Calculated properties

Compound, Space group, Case, Functional, Remark, Result, experimental value
PbIn2S4, Pnma, -, r²SCAN+rVV10, -, E_form -0.77 eV/atom, -
monoclinic Bi₂Cl, C2/m, -, r²SCAN+D4, -, mass density 7.32 g/cm³; decomposition energy (negative if stable) 42 meV per atom; density of states at the Fermi energy 0.07 per eV per atom, -
hexagonal CuI, P6₃/mmc, -, optB86b-vdW, -, E_form -0.03 eV/atom, "CuI (F-43m): formation enthalpy = -67.78 kJ/mol, or -0.3512 eV/atom (298 K)"
orthorhombic Li₃MgZn₂Sb₃, Imm2, -, r²SCAN with spin-orbit coupling, -, split-off energy Δ_0 at the VBM in r²SCAN 0.664 eV; VBM spin splitting (r2SCAN) 0.000 meV; valence-band-edge Rashba constant calculated with r²SCAN 0.07 eV Å; proportion of spin along one axis at the top of the valence band (r2SCAN meta-GGA) 98 %; r2SCAN spin splitting at the conduction band minimum 0.000 meV, -
monoclinic BaThTe₄, P2₁, -, r²SCAN+rVV10, -, computed E_g (direct) 0.80 eV, -
cubic K₃NbSe₄, I-43m, -, r2SCAN, -, net magnetization 0.00 μB per atom, -
triclinic RbHTeO₃, P1, -, r2SCAN, -, E_form -1.32 eV/atom, -
In3CrO6, P1, -, r²SCAN+U, -, maximum local magnetic moment 2.49 Bohr magnetons; spontaneous magnetization 0.28 T; energetic preference for ferromagnetism over the lowest-lying alternative ordering 0.5 meV per magnetic atom, -
tetragonal BiSBr, P4/nmm, -, HSE06, -, computed electronic band gap 1.26 eV, BiSBr (Pnma): band gap = 1.95 eV (experimental value quoted from Springer Materials)
Ti2O3F, P4/mmm, -, PBEsol, -, net magnetization 0.00 μB per atom, -
tetragonal ThSbAs, P4/nmm, -, r2SCAN, -, E_form -1.16 eV/atom, -
tetragonal TiH₂, -, -, r2SCAN, -, maximum zone-center phonon frequency without the nonanalytic correction 1411 1/cm; wavenumber of the softest optical phonon 1086 1/cm; hydrogen vibration frequency with the remaining atoms frozen 1226 1/cm, -
trigonal LiYCu₂P₂, P-3m1, pair: Cu Li, "PET-MAD, in a cluster expansion on structures that the potential relaxed and DFT didn't", or higher, T for full site disorder (MLIP-based CE) 4000 K, -
CsCl-type RuSi, -, -, linear response in PBEsol, -, λ 0.14, -
orthorhombic RuSe₂, Pnnm, -, r²SCAN+rVV10, -, frequency ω of the phonon with the highest Raman intensity 200 1/cm; dS/dΩ of the strongest Raman line with ω > 50 cm⁻¹ 18993.2 10⁻⁹ per cm and steradian; total Raman dS/dΩ (non-LO modes with ω > 50 cm⁻¹) 25926.5 10⁻⁹ per cm and steradian; Raman peak area ratio A_strongest/A_total for non-LO modes above 50 cm⁻¹ 73 %; maximum zone-center phonon frequency without the nonanalytic correction 286 1/cm, -
Ac2RuZn, Fm-3m, -, r2SCAN, -, net magnetization 0.00 μB per atom, -